SevenNet-l3i5+D3(BJ) (machine-learned potential) run on KAuO2 in P21/c finished: mean atomic volume = 16 Å^3/atom; vs experimental value: KAuO2 (Pmmm): volume 15.75 Å³/atom (diffraction)
DFT-PBEsol run on 4H-Ag in P6_3/mmc finished: mean atomic volume = 17 Å^3/atom; vs experimental value: volume 18.04 Å³/atom (diffraction)
PET-OMAD-S (machine-learned potential) run on CaReH9 in P63/mmc finished: mean atomic volume = 8 Å^3/atom
PET-OMAD-S (machine-learned potential) run on N5Sc4Y in I4/mmm finished: mean atomic volume = 12 Å^3/atom
DFT-PBEsol run on InNi2Sb in Pmn2_1 finished: mean atomic volume = 16 Å^3/atom
DFT-PBEsol run on MnP-type NiSi in Pnma finished: mean atomic volume = 12 Å^3/atom; vs experimental value: volume 12.09 Å³/atom (diffraction)
PET-OMat-S (machine-learned potential) run on AlAs3Ga2In3P3 in P31m finished: mean atomic volume = 25 Å^3/atom
PET-OMat-S (machine-learned potential) run on Zn5S3Se2 in R3m finished: mean atomic volume = 22 Å^3/atom
DFT-PBEsol run on B3GaN2P2 in Cm finished: mean atomic volume = 11 Å^3/atom
DFT-PBEsol run on P2W in Cmc2_1 finished: mean atomic volume = 14 Å^3/atom; vs experimental value: volume 14.64 Å³/atom (diffraction)
DFT-PBEsol run on GeSiTa in Cm finished: mean atomic volume = 15 Å^3/atom
EAM (force field) run on Mo3W in P4/mmm finished: mean atomic volume = 16 Å^3/atom
r²SCAN+D4 run on BrCl3K4 in Im-3m finished: mean atomic volume = 28 Å^3/atom
PET-OMat-S (machine-learned potential) run on C2SiTi in P3m1 finished: mean atomic volume = 12 Å^3/atom
GFN1-xTB (tight binding) run on CNTi4 in F222 finished: mean atomic volume = 13 Å^3/atom
PET-OMat-S (machine-learned potential) run on Al3As4B2GaP2 in Cm finished: mean atomic volume = 19 Å^3/atom
PET-OMat-S (machine-learned potential) run on O3Ti2 in R-3c finished: mean atomic volume = 11 Å^3/atom; vs experimental value: volume 10.44 Å³/atom (diffraction)
DFT-PBEsol run on AgCo2Cu in Cm finished: mean atomic volume = 12 Å^3/atom
PET-OMat-S (machine-learned potential) run on Ag2NiSn in P4/nmm finished: mean atomic volume = 17 Å^3/atom
DFT-PBEsol run on Na3Sn in I4/mmm finished: mean atomic volume = 27 Å^3/atom
SevenNet-l3i5 (machine-learned potential) run on La2Cu2Cd in Cmmm finished: mean atomic volume = 24 Å^3/atom
CHGNet 0.3.0 (machine-learned potential) run on IrO4W in P-42_1m finished: mean atomic volume = 12 Å^3/atom
DFT-PBE run on MgTe in P63mc finished: mean atomic volume = 34 Å^3/atom
DFT-PBEsol run on LiSc3 in Pm-3m finished: mean atomic volume = 22 Å^3/atom
MACE-MPA-0 (machine-learned potential) run on Ge7Si in R3 finished: mean atomic volume = 21 Å^3/atom
DFT-PBE run on Al3Cu2 in P-3m1 finished: mean atomic volume = 15 Å^3/atom
PBE+D3(BJ) run on MoSeTe in Pmn21 finished: mean atomic volume = 22 Å^3/atom
DFT-PBEsol run on YIn2AlN4 in Cm finished: mean atomic volume = 12 Å^3/atom
DFT-PBE run on C2NbTa in C2/m finished: mean atomic volume = 11 Å^3/atom
PBE+D3(BJ) run on MoReS3Se in Pm finished: mean atomic volume = 18 Å^3/atom
DFT-PBEsol run on CsRb5O6 in Imm2 finished: mean atomic volume = 22 Å^3/atom
SevenNet-0 (machine-learned potential) run on Ge3Hf2O16SiZr2 in P-4m2 finished: mean atomic volume = 12 Å^3/atom